Calculated properties

Mg₃Cd₃Mn₂Te₈ (P2₁/m); r²SCAN+rVV10; largest atom-resolved magnetic moment 4.39 Bohr magnetons; spontaneous magnetization 0.00 T; lowest energy among non-FM spin configurations, referenced to FM -5 meV per magnetic atom
Li₇Co₂O₇ (P3̄1m); r2SCAN meta-GGA (remark: the magnetic order is undecided); largest atom-resolved magnetic moment 0.35 Bohr magnetons; spontaneous magnetization 0.08 T; magnitude of the spin polarisation of the Fermi-level density of states 100 %; lowest energy among non-FM spin configurations, referenced to FM 0.0 meV per magnetic atom
Cs₂NaCrF₆ (Fm3̄m); r²SCAN+U (remark: the magnetic order is undecided); largest atom-resolved magnetic moment 2.43 Bohr magnetons; spontaneous magnetization 0.21 T; lowest energy among non-FM spin configurations, referenced to FM 0.0 meV per magnetic atom
KFeO₂ (R3̄m); r²SCAN+U; largest atom-resolved magnetic moment 4.04 Bohr magnetons; spontaneous magnetization 0.00 T; lowest energy among non-FM spin configurations, referenced to FM -0.5 meV per magnetic atom [measured: KFeO2 (Pbca): ordered moment = 3.91 μB (for Fe)]
FeO₂ (P1̄); r2SCAN meta-GGA; largest atom-resolved magnetic moment 3.84 Bohr magnetons; spontaneous magnetization 0.00 T; magnitude of the spin polarisation of the Fermi-level density of states 0.0 %; lowest energy among non-FM spin configurations, referenced to FM -183 meV per magnetic atom
FeMoO4Br (P4/nmm); r²SCAN+U+rVV10; largest atom-resolved magnetic moment 3.89 Bohr magnetons; spontaneous magnetization 0.00 T; lowest energy among non-FM spin configurations, referenced to FM -24 meV per magnetic atom
Ni3O4 (Fd-3m); r2SCAN meta-GGA; largest atom-resolved magnetic moment 1.70 Bohr magnetons; spontaneous magnetization 0.00 T; magnitude of the spin polarisation of the Fermi-level density of states 100 %; lowest energy among non-FM spin configurations, referenced to FM -278.9 meV per magnetic atom
NbCoGe (Pnma); r2SCAN meta-GGA (remark: the magnetic order is undecided); largest atom-resolved magnetic moment 0.55 Bohr magnetons; spontaneous magnetization 0.00 T; magnitude of the spin polarisation of the Fermi-level density of states 0.0 %; lowest energy among non-FM spin configurations, referenced to FM -2.2 meV per magnetic atom
Sr₅La₂Mn₂O₁₀ (Pm); r²SCAN+U; largest atom-resolved magnetic moment 4.00 Bohr magnetons; spontaneous magnetization 0.00 T; lowest energy among non-FM spin configurations, referenced to FM -78 meV per magnetic atom
ScCr₂N₃ (P3̄m1); r²SCAN+rVV10; largest atom-resolved magnetic moment 2.31 Bohr magnetons; spontaneous magnetization 0.00 T; lowest energy among non-FM spin configurations, referenced to FM -177.2 meV per magnetic atom
Mn₃Co₄Al (Im3̄m); r2SCAN meta-GGA; largest atom-resolved magnetic moment 2.97 Bohr magnetons; spontaneous magnetization 1.54 T; magnitude of the spin polarisation of the Fermi-level density of states 88 %; lowest energy among non-FM spin configurations, referenced to FM 64 meV per magnetic atom
MnSn₂O₆ (P4₂/mnm); r2SCAN meta-GGA; largest atom-resolved magnetic moment 2.55 Bohr magnetons; spontaneous magnetization 0.35 T; lowest energy among non-FM spin configurations, referenced to FM 1 meV per magnetic atom